1. CaMg₂ (space group P6₃/mmc, No. 194): rVV10 formation enthalpy -0.12 eV/atom; vs experiment: formation enthalpy -39.4 kJ/mol (by acid solution calorimetry)
2. NaBO₂ (space group R-3c, No. 167): PET-OMATPES (a learned potential that was trained on r2SCAN), at its own relaxed structure and not DFT's formation enthalpy -2.43 eV/atom; vs experiment: formation enthalpy -471.8 kcal/mol for Na2B2O4 (298 K)